DFT results

1. ordered Cs0.5Na0.5Br [P4/nmm], -0.75% biaxial strain in the (001) plane: rev-vdW-DF2 theoretical minimum direct energy gap 3.878 eV
2. Pb2CdSn2S5 [R-3m], +1% biaxial strain in the (0001) plane, other dimensions held: HSE06 theoretical minimum direct energy gap 0.703 eV, total energy per atom referenced to zero strain 1.876 meV per atom, average in-plane normal stress (+ tensile, − compressive) 1.331 GPa
3. In6AsP5 [P31m], +1.5% shear strain between [11-20] and [1-100]: HSE06 theoretical minimum direct energy gap 1.235 eV, total energy per atom referenced to zero strain 0.625 meV per atom, σ_shear 0.512 GPa
4. SnGa4S7 [Pc], +2% biaxial strain in the (001) plane: HSE06 theoretical minimum direct energy gap 3.199 eV; vs lab value: unstrained SnGa4S7 (monoclinic, Pc): band gap 3.1 eV
5. AlGa2N3 [Cmc21], -4.5% uniaxial strain along [001]: HSE06@PBE theoretical minimum direct energy gap 4.012 eV; vs lab value: AlGa2N3 (alloy, P63mc): band gap 4.09 eV (film, photoluminescence peak)
6. Ge3Cl2Br4 [P-3m1], +3.6% biaxial strain in the (0001) plane: rev-vdW-DF2 theoretical minimum direct energy gap 2.245 eV
7. Sr3CdSb2O9 [P-3m1], on the lattice of Sr3ZnSb2O9: HSE06 theoretical minimum direct energy gap 2.991 eV
8. InAl3AsSb3 [Pmm2]: r²SCANh theoretical minimum direct energy gap 1.412 eV
9. Ge3Sn2SeTe4 [Cm]: r2SCAN theoretical minimum direct energy gap 0.317 eV
10. TiPtS2Se2 [P-3m1], -1.5% biaxial strain in the (11-20) plane: HSE06 theoretical minimum direct energy gap 0.297 eV
11. B4BiAsSb2 [Amm2], +0.8% biaxial strain in the (001) plane: WC theoretical minimum direct energy gap 0.393 eV
12. C12H8AgN5O3 [C2]: HSE06+D3(BJ) theoretical minimum direct energy gap 3.150 eV, orientationally averaged effective hole mass (harmonic average) 4.125 m_e